[hybrid DFT (HSE06)] Si7P8 in C2/m: computed direct band gap = 0.93 eV, crystal density = 2.05 g/cm^3, decomposition energy ΔE_d (compound minus competing phases) = 38 meV atom⁻¹
[hybrid DFT (HSE06)] Cs4Fe3AuAl3H18 in R3: computed direct band gap = 2.52 eV, computed E_g (with SOC) = 2.28 eV
[hybrid DFT (HSE06)] KBa11Ru3OsH24O3F in Pm: computed direct band gap = 3.14 eV
[DFT (r2SCAN)] scheelite HfGeO4: computed direct band gap = 5.14 eV
[r²SCAN+D4] Li4Cu2Te2Se in P-3m1: computed direct band gap = 1.89 eV
[DFT (r2SCAN)] Al2WSi2O3N4 in P3m1: computed direct band gap = 1.61 eV
[hybrid DFT (HSE06)] ordered NaTa0.5Nb0.5O2 in P-6m2: computed direct band gap = 2.12 eV
[hybrid DFT (HSE06)] Ti4Ni4Zn2Ge5 in I-4: computed direct band gap = 0.89 eV, crystal density = 6.71 g/cm^3, decomposition energy ΔE_d (compound minus competing phases) = 137 meV atom⁻¹
[hybrid DFT (HSE06)] InAlO3 in P63/mmc: computed direct band gap = 4.44 eV
[hybrid DFT (HSE06)] PbInSeI in Pmmn: computed direct band gap = 1.41 eV, computed E_g (with SOC) = 0.86 eV
[hybrid DFT (HSE06)] Sr3InAs3 in Pnma: computed direct band gap = 1.15 eV
[DFT (r2SCAN)] Cd3InAsSe2S in Pmm2: computed direct band gap = 0.73 eV
[hybrid DFT (HSE06)] Y2O2Te in I4/mmm: computed direct band gap = 3.03 eV
[hybrid DFT (HSE06)] KMgHF2 in P4/mmm: computed direct band gap = 7.37 eV
[hybrid DFT (HSE06)] Th2Pa2O9 in P-3m1: computed direct band gap = 4.73 eV
[DFT (r2SCAN)] KBiTi2O6 in Pmm2: computed direct band gap = 3.51 eV [expt.: K0.5Bi0.5TiO3 (alloy, P4mm): optical gap = 3.01 eV (ceramic, direct, UV-visible)]
[r²SCAN+U] BaMnFeF7 in P21/c: computed direct band gap = 1.81 eV
[hybrid DFT (HSE06)] ordered Hf0.5Zr0.5Cl4 in I-4m2: computed direct band gap = 3.99 eV, computed E_g (with SOC) = 3.90 eV
[hybrid DFT (HSE06)] nordenskiöldine (CaSn(BO3)2): computed direct band gap = 6.24 eV, computed E_g (with SOC) = 5.88 eV
[hybrid DFT (HSE06)] stannite Cu2HgGeS4 in I-42m: computed direct band gap = 1.09 eV [expt.: Cu2HgGeS4 (high-temperature orthorhombic, Pmn21): band gap = 1.6 eV]
[r²SCAN+U] VOF in I4/m: computed direct band gap = 1.14 eV
[hybrid DFT (HSE06)] K2Se3 in Immm: computed direct band gap = 1.43 eV, computed E_g (with SOC) = 1.40 eV
[r²SCANh] SiN in Pbca: computed direct band gap = 3.33 eV, crystal density = 2.98 g/cm^3, decomposition energy ΔE_d (compound minus competing phases) = 160 meV atom⁻¹ [expt.: SiN (phase not stated): density = 3.17 g/cm³ (silicocyanogen, (Si2N2)x)]
[DFT (r2SCAN)] ZnSn2Cl6 in P-1: computed direct band gap = 3.65 eV
[hybrid DFT (HSE06)] ordered In0.25Ga0.75N in P63mc: computed direct band gap = 2.33 eV, computed E_g (with SOC) = 2.32 eV [expt.: In0.25Ga0.75N (alloy, wurtzite, P63mc): band gap = 2.71 eV (film, spectroscopic ellipsometry); In0.25Ga0.75N (alloy, P63mc): band gap = 2.55 eV (film, 105 nm, 295 K, optical transmission)]
[hybrid DFT (HSE06)] K3In3Si20 in Pm-3n: computed direct band gap = 1.13 eV
[hybrid DFT (HSE06)] ordered GaSb0.25As0.75 in P-43m: computed direct band gap = 0.83 eV [expt.: GaSb0.25As0.75 (alloy, F-43m): band gap = 1.08 eV (film, 300 K, photoemission)]
[hybrid DFT (HSE06)] LaBi3Ge3Se3S9 in Cc: computed direct band gap = 2.41 eV
[hybrid DFT (HSE06)] InGa2N3 in Cmc21: computed direct band gap = 2.21 eV, computed E_g (with SOC) = 2.20 eV
[hybrid DFT (HSE06)] BaMg2Si2O7 in Pnma: computed direct band gap = 6.22 eV
[r²SCAN+U] K2Mn3Fe2O10 in C2/m: computed direct band gap = 2.70 eV
[hybrid DFT (HSE06)] PbGa2O5 in C2/c: computed direct band gap = 2.60 eV, crystal density = 7.82 g/cm^3